Simulation summary

- alpha-ZnP<sub>2</sub>: r²SCAN theoretical band gap 1.65 eV; vs measured: band gap 2.1 eV (single crystal, indirect gap)
- W<sub>8</sub>YBa<sub>7</sub>O<sub>32</sub> (space group C2): B3LYP theoretical band gap 1.68 eV
- TiHfBa<sub>2</sub>O<sub>6</sub> (space group Fm-3m): r2SCAN+rVV10 theoretical band gap 2.92 eV; vs measured: BaHf0.5Ti0.5O3 (alloy, amorphous): optical gap 4.6 eV (film, spectroscopic ellipsometry)
- ScAgBa<sub>2</sub>O<sub>4</sub> (space group P4/mmm): HSE06 theoretical band gap 3.16 eV
- Ga3AlO6 (space group R-3): DD-r2SCANH with spin-orbit coupling theoretical band gap 6.21 eV; vs measured: Al0.5Ga1.5O3 (alloy, monoclinic beta, C2/m): band gap 5.15 eV (film, XPS energy loss onset)
- Hg3OCl4 (space group P213): HSE06 theoretical band gap 2.73 eV
- LiPd7As2 (space group I4/mmm): PBEsol theoretical band gap 0.00 eV
- MoSc<sub>2</sub>Ba<sub>3</sub>O<sub>9</sub> (space group P-3m1): HSE06 theoretical band gap 3.16 eV